{"formula": "GeSn₂SiO₈", "sg": "P3", "xc": "PBE", "remark": "doubtful: the cell and its end members may not have kept one structure", "formation energy referenced to the P3 phases of GeSi₃O₈ and GeSn₃O₈ [meV per atom]": 0.941}
{"formula": "ZrAsBr", "sg": "P3m1", "case": "sheet, 3 layers", "xc": "HSEsol", "theoretical band gap Eg [eV]": 0.58}
{"formula": "ZrSe₃", "sg": "P2₁/m", "case": "atomically thin sheet, 1L nanosheet", "xc": "PBE", "remark": "doubtful: it includes the strain energy of another functional's geometry", "ΔEf [eV atom⁻¹]": -1.06}
{"formula": "AlGaInP₃", "sg": "P3m1", "xc": "HSE06@PBE", "theoretical widest gap in the density of states around EF [eV]": 1.690, "theoretical energy separation between the highest filled and lowest empty states [eV]": 1.690}
{"formula": "Zr₃HfN₄", "sg": "Imm2", "xc": "PBEsol", "density of states within about 0.2 eV of the Fermi energy [states/eV per atom]": 0.257}
{"formula": "CdZnTe2", "sg": "P-4m2", "xc": "PBEsol0", "theoretical widest gap in the density of states around EF [eV]": 2.371, "theoretical energy separation between the highest filled and lowest empty states [eV]": 2.371}
{"formula": "B2 AgSc", "sg": "Pm3̄m", "xc": "PBEsol", "ΔEf [eV atom⁻¹]": -0.31, "measured": "formation enthalpy = -52.5 kJ/mol, or -0.272 eV/atom"}
{"formula": "NiCo₄Rh₂", "sg": "Imm2", "case": "(100) slab, 3.9 Å thick", "xc": "PBE", "mean nearest-neighbour distance [Å]": 2.394, "film thickness (nucleus to nucleus) [Å]": 2.602, "shortest interatomic contact [Å]": 2.238}